Computed values

Compound  Space group  Case  Method  Result  experimental value
NbRu2Al  Fm-3m  +1.5% biaxial strain in the (001) plane  PET-OMat-S (machine-learned potential)  frequency of the lowest Γ-point optical mode (negative values denote imaginary frequencies) 186.1 cm-1  -
Ti-Nb-Mo compound TiNb2Mo  F-43m  -  PET-OMat-S (machine-learned potential)  formation energy per atom 0.00 eV/atom  -
barium zirconium nitride BaZrN2  P4/nmm  -  mTASK  theoretical band-gap energy 1.99 eV  band gap 1.97 eV (polycrystal, optical absorption edge)
lithium gallium tin oxide LiGaSn2O6  R3  -  PBEsol  electron effective mass m* 0.27 m₀  -